Benchmark for ThPS (P4/nmm)

Lattice constant a
- calculated, r2SCAN: 3.973 Å
- lab: 3.986 Å (295 K, X-ray diffraction)

Band gap
- calculated, PBEsol: 0.00 eV
- calculated, WC: 0.00 eV
- calculated, r2SCAN+rVV10: 0.00 eV
- calculated, r2SCAN: 0.00 eV
- calculated, revTPSS: 0.00 eV
- calculated, vdW-DF-cx: 0.00 eV
- calculated, HSE06: 0.00 eV
- lab: 0 eV (metallic, no gap)

Lattice constant c
- calculated, r2SCAN: 8.22 Å
- lab: 8.178 Å (295 K, X-ray diffraction)